HSE run on VYN₂ (space group P6₃/mmc) finished: lowest q = 0 optical phonon frequency ν_opt (minus sign if imaginary) = 104.9 cm-1
PET-OMAD-S (machine-learned potential) run on W5MoAl2 (space group P-4m2) finished: bulk modulus = 244 GPa
PET-OMat-S (machine-learned potential) run on BiSnIn (space group F4̄3m) finished: polycrystalline shear modulus in the Voigt-Reuss-Hill approximation = 9.54 GPa, modulus of elasticity (Hill average) = 26.55 GPa, single-crystal elastic constant C11 = 55.28 GPa, single-crystal elastic constant C12 = 33.57 GPa, single-crystal elastic constant C44 = 8.75 GPa, Poisson's ratio (Hill) = 0.392
rigid-ion Morse (force field) run on MgZn2O3 (space group P3m1), at 20 GPa finished: atomic volume = 10.6 Å^3/atom
r²SCAN run on Rb2AuF (space group R-3m) finished: lowest q = 0 optical phonon frequency ν_opt (minus sign if imaginary) = 57.53 cm-1
PBEsol+DMFT run on LiYRhSb (space group F-43m) finished: maximum long-time d-shell magnetic moment in the paramagnetic phase = 0.000 μ_B, largest instantaneous d-shell magnetic moment = 1.136 μ_B
r2SCAN+D4 run on Be₂MgSeS₂ (space group Cc), -1.2% uniaxial strain along [001] finished: E_strain = 0.854 meV/atom, tension-positive uniaxial stress = -1.251 GPa
GLLB-SC run on ZrZnCu₂Se₄ (space group I4̄2m), +4.5% shear strain between [001] and [100] finished: calculated bandgap = 1.92 eV
r²SCAN run on KRbAs₂F₈ (space group C2) finished: lowest q = 0 optical phonon frequency ν_opt (minus sign if imaginary) = 40.94 cm-1, ⟨ε_∞⟩ = 2.131, orientationally averaged refractive index in the long-wavelength limit = 1.460
evGW0@r2SCAN run on monoclinic ZrO₂ (space group P2₁/c), -3.6% uniaxial strain along [010] finished: calculated E_g (direct) = 5.873 eV; vs experimental value: unstrained ZrO2 (monoclinic, P21/c): smallest direct gap 5.3 eV (electron energy loss spectroscopy)
r²SCAN run on W₄La₂SiGe₃C₂ (space group I4mm) finished: atomic volume = 16.8 Å^3/atom
HSE run on Y₂C electride (space group R3̄m), -1.6% biaxial strain in the (0001) plane finished: density of states N(E) averaged over approximately E_F ± 0.2 eV = 0.596 states/eV per atom, average Fermi velocity = 2.555 10⁵ m/s, E_strain = 7.632 meV/atom, mean biaxial stress (tension positive) = -3.306 GPa
r²SCAN run on InTlRb₂Br₄ (space group P2/m) finished: electron band mass = 0.45 mₑ
HSE run on MoV₂ (space group I4/mmm) (remark: doubtful: it includes the strain energy of another functional's geometry) finished: ΔE_f = -0.09 eV/atom
r²SCAN run on Nb₂VCN₂ (space group I4/mmm), on the lattice of TiNb2CN2 finished: density of states N(E) averaged over approximately E_F ± 0.2 eV = 0.512 states/eV per atom, directionally averaged bare plasma frequency = 6.872 eV, Drude ħω_p (ab-plane component) = 8.314 eV, Drude plasma energy ħω_p along the c axis = 1.855 eV, product of resistivity and electron mean free path, averaged over directions = 6.879 10⁻¹⁶ Ω m², basal-plane ρλ = 4.714 10⁻¹⁶ Ω m²
BEEF-vdW run on MnNb₄ (space group I4/m) (remark: without LO-TO splitting) finished: maximum zone-center phonon frequency (no LO-TO splitting) = 248 cm-1
GGA-PBEsol run on Ca₆S₅Te (space group C2/m) finished: atomic volume = 23.8 Å^3/atom
GGA-PBEsol run on ScLaSb (space group P4/nmm) finished: density of states N(E) averaged over approximately E_F ± 0.4 eV = 1.270 states/eV per atom, maximum zone-centre vibrational frequency of the computational cell = 235.0 cm-1
r²SCAN run on AlBP₂ (space group Pmn2₁) (remark: without LO-TO splitting) finished: maximum zone-center phonon frequency (no LO-TO splitting) = 682 cm-1
MACE-MPA-0 (machine-learned potential) run on Hf3CN (space group R3m) finished: ΔE_f = -1.19 eV/atom
AM05+SOC run on VCu3 (space group Pm-3m) finished: magnetic moment = 0.75 μ_B/atom
GGA-PBEsol run on Rb₂KCsBr₄F₄ (space group Amm2) finished: atomic volume = 26.7 Å^3/atom
HISS run on Pd2AgAu (space group P2/m) finished: density of states N(E) averaged over approximately E_F ± 0.2 eV = 0.273 states/eV per atom, average Fermi velocity = 8.010 10⁵ m/s
GGA-PBEsol run on ilmenite TiFeO3 (space group R-3) finished: density of states N(E) averaged over approximately E_F ± 0.2 eV = 0.392 states/eV per atom, spin polarization near the Fermi level = -100 %, largest atomic spin magnetic moment = 3.445 μ_B; vs experimental value: ordered moment 4 μB (for Fe, approximate, neutron diffraction)